HSE06 predicts that Ba₂CuScO₄ [P4/mmm] has a calculated energy gap of 3.46 eV.

r²SCANh gives W3PoTe12O48 [P1] a calculated energy gap of 2.69 eV.

HSE06 predicts that BiAs₃O₆ [P2₁2₁2] has a calculated energy gap of 3.22 eV.

Measurements on Ba3Zr2S7 (P42/mnm) find a band gap of 1.28 eV (single crystal, 295 K, photoluminescence peak). HSE06 gives Ba3Zr2S7 [Cmcm] a calculated energy gap of 1.53 eV.